First-principles data

[HSE06] tetragonal AlGe₂Sb (#122), -0.8% biaxial strain parallel to (001) (remark: without LO-TO splitting): ω_max(Γ) = 378 cm^-1
[r²SCAN] orthorhombic Sr₂HfS₄ (#55), +1% [010] uniaxial strain (remark: without LO-TO splitting): ω_max(Γ) = 336 cm^-1
[PET-OMAD-S (machine-learned potential)] orthorhombic Zn₃Cu (#47) (remark: without LO-TO splitting): ω_max(Γ) = 213 cm^-1
[PBEsol] monoclinic Zn₄SSeTe₂ (#8), +1.5% [010] uniaxial strain (remark: without LO-TO splitting): ω_max(Γ) = 298 cm^-1
[PBEsol] tetragonal NaBa₄CuC₂O₁₀ (#121), pressure: 6 GPa (remark: without LO-TO splitting): ω_max(Γ) = 1456 cm^-1
[r²SCAN] tetragonal zirconia, +1% [001] uniaxial strain (remark: without LO-TO splitting): ω_max(Γ) = 644 cm^-1; vs observed: unstrained ZrO2 (tetragonal, P42/nmc): highest zone-centre phonon = 648 cm⁻¹ (powder, Raman spectroscopy)
[HSE06] tetragonal LuScSe₂ (#123) (remark: without LO-TO splitting): ω_max(Γ) = 219 cm^-1
[PET-OMAD-S (machine-learned potential)] rhombohedral PbHg₄S₄Se (#160), same cell size and shape as CdHg₄S₄Se (remark: without LO-TO splitting): ω_max(Γ) = 279 cm^-1
[PBEsol] tetragonal vanadium nitride (#109) (remark: without LO-TO splitting): ω_max(Γ) = 687 cm^-1
[HSE06+D3] orthorhombic antimony selenide (#62), -1% [001] uniaxial strain (remark: without LO-TO splitting): ω_max(Γ) = 240 cm^-1; vs observed: unstrained Sb2Se3 (orthorhombic Pbnm, Pnma): highest zone-centre phonon = 213.3 cm⁻¹ (single crystal, Raman spectroscopy)
[LDA] rhombohedral BaGa (#166), +3% [11-20] uniaxial strain (remark: without LO-TO splitting): ω_max(Γ) = 223 cm^-1
[HSE06] hexagonal Ti₂ZnAl₃ (#194) (remark: without LO-TO splitting): ω_max(Γ) = 536 cm^-1
[r2SCAN+D3(BJ)] In2Ga6Se7S (P3m1), +1% biaxial strain in the (0001) plane, other dimensions held (remark: without LO-TO splitting): ω_max(Γ) = 312 cm^-1
[r²SCAN] hexagonal TiPdGe (#189), (0001) biaxial strain, ε∥ = +3.6%, ε⊥ = 0 (remark: without LO-TO splitting): ω_max(Γ) = 222 cm^-1
[HSE06] 2H delafossite copper aluminum oxide, (10-10) biaxial strain, ε∥ = +1.6%, ε⊥ = 0 (remark: without LO-TO splitting): ω_max(Γ) = 842 cm^-1; vs observed: unstrained CuAlO2 (delafossite, R-3m): highest zone-centre phonon = 767 cm⁻¹ (powder, Raman spectroscopy)
[HSE06] tetragonal Zn₄NiAu (#123), same cell size and shape as Pt₄NiAu (remark: without LO-TO splitting): ω_max(Γ) = 205 cm^-1
[PBEsol] orthorhombic MoCo₂ (#63), pressure: 10 GPa (remark: without LO-TO splitting): ω_max(Γ) = 316 cm^-1
[r²SCAN] monoclinic Cu₂MnSnTeSe₃ (#8) (remark: without LO-TO splitting): ω_max(Γ) = 222 cm^-1
[PBEsol] orthorhombic yttrium monosilicide (#63), same cell size and shape as LuSi (remark: without LO-TO splitting): ω_max(Γ) = 399 cm^-1
[HSE12s] cubic RhPSe (#198), pressure: 10 GPa (remark: without LO-TO splitting): ω_max(Γ) = 446 cm^-1
[r2SCAN+D3(BJ)] gamma-H₄NBr (remark: without LO-TO splitting): ω_max(Γ) = 3268 cm^-1; vs observed: H4NBr (phase II, disordered cubic (CsCl type), P-43m): highest zone-centre phonon = 3135 cm⁻¹ (single crystal, 300 K, F2 N-H stretch (nu3), highest Raman-active fundamental, Raman scattering)
[PET-OMAD-S (machine-learned potential)] tetragonal cadmium oxide (#87), +1.2% [100] uniaxial strain (remark: without LO-TO splitting): ω_max(Γ) = 526 cm^-1; vs observed: unstrained CdO (rocksalt, Fm-3m): highest zone-centre phonon = 262 cm⁻¹ (infrared measurements)
[r²SCAN] SnGe7C4 (P3m1), +1% uniaxial strain along [11-20] (remark: without LO-TO splitting): ω_max(Γ) = 671 cm^-1
[r2SCAN+D3(BJ)] rhombohedral VSn₂S₃Se₃ (#146), +1.2% biaxial strain parallel to (0001) (remark: without LO-TO splitting): ω_max(Γ) = 350 cm^-1
[SevenNet-0 (machine-learned potential)] lithium niobate-type TiFeO₃ (remark: without LO-TO splitting): ω_max(Γ) = 687 cm^-1; vs observed: TiFeO3 (ilmenite, R-3): highest zone-centre phonon = 681.7 cm⁻¹ (300 K, Raman spectroscopy)
[vdW-DF-cx] ScIn2AlN4 (R-3m) (remark: without LO-TO splitting): ω_max(Γ) = 630 cm^-1
[r²SCAN] tetragonal Mg₂AgAlSe₄ (#121), +1.6% biaxial strain parallel to (001) (remark: without LO-TO splitting): ω_max(Γ) = 352 cm^-1
[PET-OMat-S (machine-learned potential)] MgZn3Se4 (R3m) (remark: without LO-TO splitting): ω_max(Γ) = 307 cm^-1
[r2SCAN+D3(BJ)] monoclinic hafnium triselenide (#11), (001) biaxial strain, ε∥ = -1.5%, ε⊥ = 0 (remark: without LO-TO splitting): ω_max(Γ) = 288 cm^-1; vs observed: unstrained HfSe3 (P21/m): highest zone-centre phonon = 296 cm⁻¹ (Ag diatomic Se-Se stretch, Raman)
[PET-OMAD-S (machine-learned potential)] LaRh2GaGe (I4mm) (remark: without LO-TO splitting): ω_max(Γ) = 252 cm^-1
[r²SCAN] SrMg2InSn (I4mm), +5.4% shear strain between [110] and [001] (remark: without LO-TO splitting): ω_max(Γ) = 237 cm^-1
[PBEsol] cubic HfRhPdSn (#216), same cell size and shape as HfRhNiSn (remark: without LO-TO splitting): ω_max(Γ) = 182 cm^-1